Computed values

| Crystal | Space group | System | Functional | Remark | Result | experiment |
|---|---|---|---|---|---|---|
| ordered Mg$_{0.25}$Cd$_{0.75}$O | Pmmm | +1.5% biaxial strain parallel to (001) | TPSS | - | DOS near E$_F$ (about ±0.2 eV) 0.089 states/eV per atom | - |
| MnPt2Ni5 | Cmmm | on the lattice of MnFe2Ni5 | SCAN | - | DOS near E$_F$ (about ±0.2 eV) 0.786 states/eV per atom; spin polarisation near the Fermi level -45.88 %; maximum spin magnetic moment on a single atom 3.487 μB | - |
| AlMoO$_2$ | R-3m | - | TASK | - | DOS near E$_F$ (about ±0.2 eV) 0.250 states/eV per atom; average Fermi velocity 6.909 10⁵ m/s | - |
| TiWRu3Co3 | P-4m2 | +2% biaxial strain in the (100) plane | TM | - | DOS near E$_F$ (about ±0.2 eV) 1.116 states/eV per atom | - |
| Au$_2$U | P6/mmm | - | LDA | not the ground state | DOS near E$_F$ (about ±0.2 eV) 1.729 states/eV per atom; average Fermi velocity 1.745 10⁵ m/s; spin polarisation near the Fermi level 73.04 %; maximum spin magnetic moment on a single atom 1.719 μB | ordered moment = 1 μB (for U, 2 K, magnetometry and neutron diffraction) |
| Ga$_2$Ni$_2$LaMg | P-3m1 | +1.6% biaxial strain parallel to (0001) | TPSS | - | DOS near E$_F$ (about ±0.2 eV) 0.630 states/eV per atom | - |
| IrTi$_4$Zr | C2/m | +2.25% biaxial strain in (001), no Poisson relaxation | r2SCAN | - | DOS near E$_F$ (about ±0.2 eV) 0.950 states/eV per atom; strain energy E$_s$ 15.15 meV per atom; average in-plane normal stress (+ tensile, − compressive) 6.615 GPa | - |
| ZrNiGeAs | P4/nmm | - | TM | - | DOS near E$_F$ (about ±0.2 eV) 0.673 states/eV per atom; spin polarisation near the Fermi level -37.63 %; maximum spin magnetic moment on a single atom 0.200 μB | - |
| Al$_3$Ti$_2$Hf$_2$ | P6/mmm | uniaxially strained by +3% along [1-100], zero transverse strain | WC | - | DOS near E$_F$ (about ±0.2 eV) 0.514 states/eV per atom | - |
| Na2Zn2GeSn | P-6m2 | - | PBEsol | doubtful | DOS near E$_F$ (about ±0.2 eV) 0.357 states/eV per atom | - |
| Pd2AgCu2In | P3m1 | - | r2SCAN | - | DOS near E$_F$ (about ±0.2 eV) 0.309 states/eV per atom | - |
| tetragonal CaWMnP₂ | I-4m2 | [100] axis strained uniaxially by +2% | PBEsol | - | DOS near E$_F$ (about ±0.2 eV) 0.651 states/eV per atom; spin polarisation near the Fermi level -2.92 %; maximum spin magnetic moment on a single atom 2.315 μB; strain energy E$_s$ 2.185 meV per atom; applied uniaxial stress (σ > 0 for tension) 2.318 GPa | - |
| SnAlLaCa | Amm2 | cell parameters taken from CaLaGaSn | PBEsol | - | DOS near E$_F$ (about ±0.2 eV) 0.588 states/eV per atom; average Fermi velocity 2.982 10⁵ m/s; shear modulus (VRH average) 28.59 GPa; VRH-averaged elastic modulus E 73.24 GPa; Poisson's ratio ν$_H$ in the Hill approximation 0.281; speed of sound (longitudinal, polycrystalline) 4.444 km/s | - |
| PtCoTi$_4$ | P4/mmm | - | PBEsol | - | DOS near E$_F$ (about ±0.2 eV) 0.704 states/eV per atom; spin polarisation near the Fermi level -2.03 %; shear modulus (VRH average) 65.74 GPa; VRH-averaged elastic modulus E 174.3 GPa; c$_{11}$ 241.9 GPa; c$_{12}$ 125.9 GPa | - |
| Ge$_5$Si$_4$C | Imm2 | +1.5% biaxial strain parallel to (001) | PBEsol | - | DOS near E$_F$ (about ±0.2 eV) 0.086 states/eV per atom; strain energy E$_s$ 4.054 meV per atom; average in-plane normal stress (+ tensile, − compressive) 2.282 GPa | - |
| NaCl-type CdTe | - | +0.75% biaxial strain parallel to (110) | LDA | - | DOS near E$_F$ (about ±0.2 eV) 0.513 states/eV per atom; average Fermi velocity 5.630 10⁵ m/s | - |
| L12 Co$_3$Ti | Pm-3m | -1.5% [111] uniaxial strain | LDA | - | DOS near E$_F$ (about ±0.2 eV) 1.406 states/eV per atom; average Fermi velocity 2.337 10⁵ m/s; maximum spin magnetic moment on a single atom 0.000 μB | - |
| Ga$_4$In$_3$PtSr$_2$ | P-4m2 | - | r²SCAN+SOC | doubtful | DOS near E$_F$ (about ±0.2 eV) 0.314 states/eV per atom | - |
| Mo4InAlC2 | P-6m2 | - | N12-SX | - | DOS near E$_F$ (about ±0.2 eV) 0.422 states/eV per atom | - |
| Y6LuGaO | F-43m | - | HSE06 | - | DOS near E$_F$ (about ±0.2 eV) 0.387 states/eV per atom | - |
| Pd6Ag2B | Fm-3m | - | PBEsol | - | DOS near E$_F$ (about ±0.2 eV) 0.500 states/eV per atom | - |
| NbSi$_2$O$_6$ | P-31m | uniaxially strained by +1.5% along [0001], zero transverse strain | SCAN+rVV10 | - | DOS near E$_F$ (about ±0.2 eV) 0.648 states/eV per atom; strain energy E$_s$ 2.473 meV per atom; applied uniaxial stress (σ > 0 for tension) 6.099 GPa | - |
| Y5LiIn4 | P4/mmm | at 2 GPa | rMS-RPBEl | - | DOS near E$_F$ (about ±0.2 eV) 0.671 states/eV per atom | - |
| Cu$_2$NbMg | Fm-3m | - | r2SCAN | - | DOS near E$_F$ (about ±0.2 eV) 0.511 states/eV per atom; average Fermi velocity 4.504 10⁵ m/s; shear modulus (VRH average) 59.29 GPa; VRH-averaged elastic modulus E 154.8 GPa; c$_{11}$ 177.4 GPa; c$_{12}$ 110.3 GPa | - |